How well do first-principles methods describe Heusler Pd2HfAl?

Debye temperature: calculated: vdW-DF2 141 K; DFT (r2SCAN) 194 K; r²SCAN+rVV10 201 K; revPBE+D3 212 K; DFT-PBE 177 K; HSE06+D3 203 K; optB86b-vdW 184 K; BEEF-vdW 198 K; DFT (LDA) 173 K; optB88-vdW 160 K; DFT-PBEsol 186 K; vdW-DF3-opt2 179 K; vdW-DF-cx 193 K; revPBE 178 K | measured: 177 K (cubic Heusler, calorimetric, heat capacity); 182 K (polycrystal, calorimetric, T³ term of the low-temperature heat capacity)
Thermal expansion at 300 K: calculated: PET-OMAD-S (machine-learned potential) 13.26 10⁻⁶/K; DFT-PBEsol 11.78 10⁻⁶/K; PBEsol, quasi-harmonic to first order 12.6 10⁻⁶/K; PBEsol, fully quasi-harmonic 13.8 10⁻⁶/K | measured: 14 10⁻⁶/K (cubic Heusler, 293 to 723 K, high-temperature powder x-ray diffraction)
Band gap: calculated: r²SCAN+rVV10 0.00 eV; DFT-PBE 0.00 eV; DFT-PBEsol 0.00 eV; MGGAC 0.00 eV; DFT (r2SCAN) 0.00 eV; TASK 0.00 eV; LDA (VWN) 0.00 eV; M06-SX 0.00 eV; PBEsol+DMFT 0.00 eV; hybrid DFT (HSE06) 0.00 eV; rSCAN 0.00 eV; AM05 0.00 eV; DFT (LDA) 0.00 eV; WC 0.00 eV | measured: 0 eV (L2_1, a metal, no gap)
Lattice constant a: calculated: MS2 6.353 Å; B3LYP 6.466 Å; LAK 6.466 Å; r²SCAN+D4 6.372 Å; rev-vdW-DF2 6.39 Å; DFT (LDA) 6.3 Å; r²SCAN-L 6.408 Å; HSE06+D3 6.3 Å; optB86b-vdW 6.384 Å; BEEF-vdW 6.45 Å; DFT-PBE 6.428 Å; DFT-PBEsol 6.348 Å; hybrid DFT (HSE06) 6.386 Å; vdW-DF3-opt2 6.383 Å | measured: 6.376 Å (L2_1 Heusler, polycrystal, powder XRD); 6.373 Å (polycrystal, powder X-ray diffraction); 6.367 Å (295 K, powder X-ray diffraction); 6.37 Å (L2_1, polycrystal, powder XRD Rietveld)